DFT results

HSE06 run on BaGa2Se4 [I422] finished: calculated bandgap energy = 2.88 eV
r2SCAN run on orthorhombic Pb2YAgSe4 [#65] finished: calculated Eg (direct) = 1.10 eV
HSE06 run on monoclinic Hg2AuTe2I [#5] finished: calculated Eg (direct) = 2.26 eV
r²SCAN+U run on orthorhombic Ni2Al2O5 [#51] finished: largest atomic magnetic moment = 1.68 μ_B, volume magnetization μ0M = 0.00 T, E(lowest non-FM order) − E(FM) = -69 meV per magnetic atom
r2SCAN run on orthorhombic SiC [#55] finished: magnetic moment per atom = 0.00 Bohr magnetons per atom
r2SCAN run on monoclinic PdPtBe2 [#4] finished: magnetic moment per atom = 0.00 Bohr magnetons per atom
r²SCAN0 run on rhombohedral CdSnF6 [#148] finished: cell volume per atom = 15.5 Å^3/atom [experiment: volume = 15.06 Å³/atom (diffraction)]
r²SCAN+rVV10 run on orthorhombic CaCo3Cu2As3 [#63] finished: cell volume per atom = 14.9 Å^3/atom
HSE06+D3 run on Bi2Se3 [C2/m] finished: calculated bandgap energy = 0.72 eV [experiment: Bi2Se3 (tetradymite, R-3m): band gap = 0.27 eV (298 K)]
r2SCAN run on tetragonal BaOs2Si2 [#139] finished: calculated density = 9.31 g/cc, signed distance to the hull of all other phases (positive above) = 78 meV per atom, cohesive energy = 5.95 eV/atom, electronic density of states at the Fermi level N(EF) = 0.38 per eV per atom
r2SCAN run on LiEu2CuSb2 [Pmmn] finished: calculated density = 6.72 g/cc, signed distance to the hull of all other phases (positive above) = 22 meV per atom, cohesive energy = 3.44 eV/atom, electronic density of states at the Fermi level N(EF) = 0.14 per eV per atom
r2SCAN run on rhombohedral Ni2Zr3S6 [#146] finished: shear modulus = 50 GPa, E-modulus = 126 GPa
r2SCAN run on Na2CaPbO4 [C2/m] finished: cell volume per atom = 13.4 Å^3/atom
r2SCAN run on hexagonal Ca5Sb [#194] finished: enthalpy of formation = -0.30 eV/atom
r2SCAN run on LuIrB4 [Cmmm] finished: cell volume per atom = 9.9 Å^3/atom
r²SCAN+D4 run on (PI3)(P4O9) [R3m] finished: calculated Eg (direct) = 2.62 eV
the RPA on formation and cohesion (on PBEsol's orbitals) run on cubic LiZnSb finished: E_coh (RPA) = 2.19 eV/atom, ACFDT-RPA formation energy = -0.44 eV/atom
r2SCAN run on K2FeIO6 [R-3m] finished: enthalpy of formation = -1.22 eV/atom
r²SCAN+rVV10 run on Cs2AuBr [P4/mmm] finished: magnetic moment per atom = 0.00 Bohr magnetons per atom
r²SCAN+rVV10 run on MnS2 [R-3m] (remark: the magnetic order is undecided) finished: largest atomic magnetic moment = 3.00 μ_B, volume magnetization μ0M = 0.58 T, E(lowest non-FM order) − E(FM) = 0.3 meV per magnetic atom [experiment: MnS2 (pyrite, Pa-3): ordered moment = 5 μB (for Mn)]
r²SCAN+U run on angelellite (Fe4O3(AsO4)2) finished: cell volume per atom = 11.3 Å^3/atom [experiment: volume = 11.08 Å³/atom (diffraction)]
HSEsol run on vacancy-ordered double perovskite Rb2PtBr6 finished: enthalpy of formation = -1.16 eV/atom
PBE run on trigonal Cs2SnGeBi2 [#156] finished: magnetic moment per atom = 0.00 Bohr magnetons per atom
r²SCAN+U run on tetragonal Li2MnCr2F10 [#102] finished: largest atomic magnetic moment = 4.21 μ_B, volume magnetization μ0M = 0.00 T, E(lowest non-FM order) − E(FM) = -1 meV per magnetic atom